With HSE06@PBE, we obtain for tetragonal HfO2 (at 15 GPa) a computed band gap of 6.36 eV. Experimentally, HfO2 (monoclinic, P21/c) at ambient pressure has a band gap of 6.0 eV (approximate).

Calculations on Pt2SnSi [Pmn21] (+2% biaxial strain in the (001) plane, other dimensions held) with GGA-PBE yield a computed band gap of 0.00 eV.

Calculations on a sheet of WMoO6 (+0.8% biaxial strain in its plane) with HSE06@PBE yield a computed band gap of 3.19 eV.

With r2SCANh, we obtain for triclinic VAsO5 [P-1, triclinic] (+1% biaxial strain in the (001) plane) a computed band gap of 2.44 eV.

Calculations on cubic ZrO2 [Fm-3m] with PBE0@PBE yield a computed band gap of 6.14 eV. Experimentally, it has a band gap of 5.8 eV (cubic fluorite, indirect).

Calculations on tetragonal Sr2MgWO6 [I4/m, tetragonal] (+1% biaxial strain in the (001) plane) with HSE06@PBE yield a computed band gap of 4.78 eV. Experiment gives unstrained Sr2MgWO6 (I4/m) a band gap of 3.6 eV (powder, diffuse reflectance).

Calculations on orthorhombic Cs4Ge3S3 [Fmm2, orthorhombic] (at 0.5 GPa) with r²SCAN yield a computed band gap of 0.00 eV.

Calculations on V2Al [P42/mnm] with GGA-PBEsol yield a computed band gap of 0.00 eV.

Calculations on Zn2SSe [P3m1] with TPSS yield a computed band gap of 1.66 eV.

Calculations on monoclinic Pd2GeSi [P2_1, monoclinic] (+1.2% biaxial strain in the (001) plane) with DFT-LDA yield a computed band gap of 0.00 eV.

Calculations on GeSi5N8 [Pm] (-4.5% biaxial strain in the (001) plane) with HSE06@PBE yield a computed band gap of 5.45 eV.

With r2SCAN+SOC, we obtain for trigonal CrMoN2 [P-3m1, trigonal] (+3% biaxial strain in the (0001) plane, other dimensions held) (remark: doubtful) a computed band gap of 0.00 eV.